First-principles data

- Al2CuNi (P4/mmm), (100) in-plane biaxial strain of +1%: r2SCAN electronic DOS in a window of about ±0.2 eV centered on the Fermi energy 0.213 states/eV per atom, average vF 9.547 10⁵ m/s, strain energy per atom 1.666 meV per atom, average in-plane normal stress (+ tensile, − compressive) 2.155 GPa
- Mg2PbSeTe2 (Cm): r2SCAN volume 34 Å^3/atom
- ZrSiO4 (F-43m): RPBE theoretical minimum direct band gap 5.281 eV
- Li2HfMoO6 (C2), -2.4% biaxial strain in the (010) plane: PET-OMAD-S (machine-learned potential) strain energy per atom 5.676 meV per atom, average in-plane normal stress (+ tensile, − compressive) -3.352 GPa
- NbTaK2O6 (R3m), (0001) in-plane biaxial strain of -0.75%: rev-vdW-DF2 (remark: doubtful) hole eff. mass (directional harmonic avg.) 1.522 m_0
- Al2Ni (P-3m1), (0001) in-plane biaxial strain of +0.5%: MEAM (force field) (remark: without LO-TO splitting) highest Γ-point phonon frequency 319 cm-1
- Bi2RuFeO6 (R3), -3.6% biaxial strain in the (0001) plane: PBEsol theoretical electronic band gap 0.0 eV
- Mn9DyGe2 (I4_1/amd): PBE lattice parameter a 9.929 Å, c 6.368 Å
- Bi2ReBa (I-4m2): SevenNet-l3i5 (machine-learned potential) ΔEf -0.1 eV atom⁻¹
- WIn8SSe6 (P3m1), under 1 GPa: rVV10 electronic DOS in a window of about ±0.4 eV centered on the Fermi energy 0.320 states/eV per atom
- Al2PAs (R3m), (0001) in-plane biaxial strain of +1%, no out-of-plane cell relaxation: PBEsol total (electronic + ionic) dielectric constant 11
- WO3 (Pm-3m), under uniaxial strain of -3% in the [001] direction: vdW-DF-cx (remark: doubtful) electron band mass 0.22 m_0; vs measured: unstrained WO3 (P21/c): electron mass = 0.9 m_e (298 K, approximate value)
- NiLiH2 (P4/mmm), under 10 GPa: LDA volume 6 Å^3/atom
- ZnNiS2 (C2/m): PET-OMat-S (machine-learned potential) Hill shear modulus 25.33 GPa, E_VRH 66.26 GPa, ν (Hill average) 0.308, speed of sound (longitudinal, polycrystalline) 4.422 km/s, polycrystalline transverse sound velocity 2.329 km/s, Debye characteristic temperature from elastic data 303.1 K
- Sn2ZnGeO4 (Cm): SCAN hole eff. mass (directional harmonic avg.) 2.452 m_0
- Si8C5Ge3 (Cm), under uniaxial strain of -2.4% in the [001] direction: PET-OMat-S (machine-learned potential) volume 14 Å^3/atom
- Sr2HfTiO6 (Fm-3m), +2.4% biaxial strain in the (111) plane, other dimensions held: PBE average nearest-neighbor distance 2.184 Å, shortest O nearest-neighbour distance 2.005 Å, maximum first-shell bond length around oxygen 2.098 Å
- MoSTe (R3m), under uniaxial strain of -1% in the [1-100] direction: r2SCAN+D3(BJ) (remark: without LO-TO splitting) highest Γ-point phonon frequency 421 cm-1
- Al2GaInP4 (Cm): LDA (remark: doubtful) electron band mass 0.34 m_0
- TaScBa2O6 (Amm2), under uniaxial strain of +1% in the [010] direction: PBE electron band mass 0.81 m_0
- Ge3Sn3N8 (P-6), under 10 GPa: HSE06@PBE theoretical electronic band gap 2.1 eV
- rhombohedral double perovskite TaBiBa2O6, (10-10) in-plane biaxial strain of +3%: PBE0@PBE theoretical minimum direct band gap 4.169 eV; vs measured: TaBiBa2O6 (R-3): band gap = 3.2 eV (film, 40 nm, optical absorption)
- TiGe3O8 (C2/m): PBE D_calc 5.438 g cm⁻³, average nearest-neighbor distance 1.914 Å, lattice parameter a 9.045 Å, unit cell dimension b 5.874 Å, c 4.526 Å, β (conventional cell) 90.21 °
- ScYAl2N4 (P4/mmm): r2SCAN D_calc 4.564 g cm⁻³, average nearest-neighbor distance 2.136 Å, lattice parameter a 3.164 Å, c 8.863 Å, mean bond length between the Y site and its 6 nearest neighbours 2.264 Å
- rhombohedral GaLaO3 (R-3c): LDA (remark: doubtful: it includes the strain energy of another functional's geometry) relative energy E_rel (reference: Pm-3m structure) -45.91 meV per atom
- Sc6GaN7 (Immm): PBEsol lattice parameter a 3.142 Å, unit cell dimension b 4.467 Å, c 21.89 Å, D_calc 4.730 g cm⁻³, average nearest-neighbor distance 2.208 Å, shortest N nearest-neighbour distance 2.173 Å
- InYN2 (R-3m): PBE elastic modulus C13 80.09 GPa, elastic modulus C33 282.6 GPa, elastic modulus C44 61.44 GPa
- Sn4Ni3Au (Pmma): PBEsol ΔEf -0.3 eV atom⁻¹
- AlGaO3 (R3c), (0001) in-plane biaxial strain of +1.5%: PBEsol theoretical electronic band gap 3.6 eV; vs measured: AlGaO3 (alloy, R-3c): band gap = 6.45 eV (film, XPS energy-loss onset)
- MnCrGa2 (Fm-3m): LDA lowest zone-center optical phonon frequency (negative if imaginary) 201.3 cm-1
- AlScN2 (C2/m): LDA ΔEf -2.0 eV atom⁻¹
- Ni20B6Sn3 (Fm-3m), under uniaxial strain of -1.5% in the [111] direction: r2SCAN max. atomic spin moment ms 0.060 μB, strain energy per atom 1.836 meV per atom, uniaxial tensile stress (negative in compression) -3.836 GPa